Formula  Space group  Case  Functional  Result  experiment
HfP  Fm-3m  -  r2SCAN meta-GGA  volume 17.8 Å³/atom  -
AlTi4N5  I4/mmm, tetragonal  -  r2SCAN meta-GGA  energy of formation -1.79 eV/atom  -
PtO2  Pbcn, orthorhombic  temperature: 300  Boltzmann equation in PET-MAD, on a structure that the potential relaxed and DFT didn't  share of the lattice thermal conductivity that is tunnelling between modes at 300 K by the Boltzmann equation in a learned potential 0.0 %; share of the heat-carrying phonons' scattering that is by four-phonon collisions at 300 K by the Boltzmann equation in a learned potential 2 %; free path beyond which half of the heat is carried at 300 K by the Boltzmann equation in a learned potential 120.2 nm  -
MgIrBe  P-62m, hexagonal  -  a learned potential, which relaxed it where DFT didn't  volume, as a learned potential alone relaxes it 13.35 Å³ per atom; formation energy, as a learned potential alone relaxes it -0.225 eV per atom; energy above rivals, as a learned potential alone relaxes it 245 meV per atom  -
MgNb2O4  Imm2, orthorhombic  -  r2SCAN meta-GGA  net moment 0.00 μB/atom  -
Li2SrGeO4  I-42m  -  r2SCAN meta-GGA  energy of formation -2.43 eV/atom  -
Ti4CNH2  R-3m, rhombohedral  -  r2SCAN meta-GGA  energy of formation -1.00 eV/atom  -
Ga(NH2)F2  Amm2, orthorhombic  -  HSE06+D3  computed band gap 6.44 eV  -
Ruddlesden-Popper SrLa2Al2O7  I4/mmm, tetragonal  -  HSE06 hybrid DFT  computed band gap 4.38 eV  -
NiSeO4  Cmcm, orthorhombic  -  r2SCAN+rVV10  net moment 0.00 μB/atom  -
alpha-SnS  -  -  optB86b-vdW  volume 24.4 Å³/atom  volume = 24.31 Å³/atom (diffraction)
PdAs2  Pa-3  -  r2SCAN meta-GGA  computed band gap 0.00 eV  -
RbLuZnF6  F-43m, cubic  -  r2SCAN meta-GGA  electronic permittivity 2.16; lowest optical vibration at Γ 80 cm⁻¹; highest vibration at Γ, with the longitudinal shift 567 cm⁻¹  -
chalcopyrite ZnSiAs2  I-42d, tetragonal  -  r2SCAN meta-GGA  density-of-states mass of the electrons 0.66 mₑ; electron mass in the lightest direction 0.31 mₑ; electron mass in the heaviest direction 0.49 mₑ; electrons' distance to the next band at their edge 0.23 eV; density-of-states mass of the holes 0.40 mₑ; hole mass in the lightest direction 0.29 mₑ  -
Li2TiO3  Imm2  -  r2SCAN meta-GGA  net moment 0.00 μB/atom  -
Sr2GeP4  I-42d, tetragonal  -  r2SCAN meta-GGA  mean electron mass 1.11 m_e  -